{"formula": "TiSiO4 (titanium orthosilicate)", "sg": "P2", "xc": "rigid-ion Morse (force field)", "remark": "without LO-TO splitting", "maximum zone-center phonon frequency (no LO-TO splitting) [1/cm]": 1043}
{"formula": "GeSi7", "sg": "Cm", "case": "at 1 GPa", "xc": "DFT-PBEsol", "remark": "without LO-TO splitting", "maximum zone-center phonon frequency (no LO-TO splitting) [1/cm]": 506}
{"formula": "rock-salt indium arsenide", "xc": "GFN1-xTB (tight binding)", "remark": "without LO-TO splitting", "maximum zone-center phonon frequency (no LO-TO splitting) [1/cm]": 208, "experiment": "InAs (F-43m): highest zone-centre phonon = 216.3 cm⁻¹ (Raman line scan)"}
{"formula": "rhombohedral CsGeCl3", "sg": "R3m", "case": "+1.5% biaxial strain in the (0001) plane, other dimensions held", "xc": "DFT-PBE", "remark": "without LO-TO splitting", "maximum zone-center phonon frequency (no LO-TO splitting) [1/cm]": 235, "experiment": "unstrained CsGeCl3 (R3m): highest zone-centre phonon = 237 cm⁻¹ (powder, unpolarised Raman)"}
{"formula": "Al2GaSc3N6", "sg": "Cm", "xc": "PET-OMAD-S (machine-learned potential)", "remark": "without LO-TO splitting", "maximum zone-center phonon frequency (no LO-TO splitting) [1/cm]": 726}
{"formula": "NiZrSi2", "sg": "P4/mmm", "xc": "PET-OMat-S (machine-learned potential)", "remark": "without LO-TO splitting", "maximum zone-center phonon frequency (no LO-TO splitting) [1/cm]": 356}
{"formula": "CdI2-type tin diselenide", "case": "+2.4% biaxial strain in the (0001) plane", "xc": "revPBE+D3(BJ)", "remark": "without LO-TO splitting", "maximum zone-center phonon frequency (no LO-TO splitting) [1/cm]": 232}
{"formula": "PtSnSe4", "case": "two-dimensional (2D) nanosheet, +2% biaxial strain in its plane", "xc": "PET-MAD-S 1.6 (machine-learned potential)", "remark": "without LO-TO splitting", "maximum zone-center phonon frequency (no LO-TO splitting) [1/cm]": 219}
{"formula": "Ni6PtMn", "sg": "P4/mmm", "xc": "PET-OMat-S (machine-learned potential)", "remark": "without LO-TO splitting", "maximum zone-center phonon frequency (no LO-TO splitting) [1/cm]": 267}
{"formula": "Co3NiRu2Ta2", "sg": "C2/m", "xc": "MACE-MPA-0 (machine-learned potential)", "remark": "without LO-TO splitting", "maximum zone-center phonon frequency (no LO-TO splitting) [1/cm]": 246}
{"formula": "CoBr2 (cobalt(II) bromide)", "case": "two-dimensional (2D) nanosheet", "xc": "r²SCAN+rVV10", "remark": "not the ground state; doubtful; without LO-TO splitting", "maximum zone-center phonon frequency (no LO-TO splitting) [1/cm]": 214}
{"formula": "Bi2Se2Te", "case": "two-dimensional (2D) nanosheet, -0.8% biaxial strain in its plane", "xc": "CHGNet 0.3.0 (machine-learned potential)", "remark": "without LO-TO splitting", "maximum zone-center phonon frequency (no LO-TO splitting) [1/cm]": 107}
{"formula": "Ga2NiLi", "sg": "Fm-3m", "xc": "DFT-PBEsol", "remark": "without LO-TO splitting", "maximum zone-center phonon frequency (no LO-TO splitting) [1/cm]": 419}
{"formula": "LiPtSi", "sg": "F-43m", "xc": "SevenNet-l3i5 (machine-learned potential)", "remark": "without LO-TO splitting", "maximum zone-center phonon frequency (no LO-TO splitting) [1/cm]": 416}
{"formula": "Rh3LaSi2", "sg": "P6/mmm", "xc": "DFT-PBEsol", "remark": "without LO-TO splitting", "maximum zone-center phonon frequency (no LO-TO splitting) [1/cm]": 404}
{"formula": "Ge2Sb2SeTe4", "sg": "Cm", "xc": "MACE-MPA-0 (machine-learned potential)", "remark": "without LO-TO splitting", "maximum zone-center phonon frequency (no LO-TO splitting) [1/cm]": 156}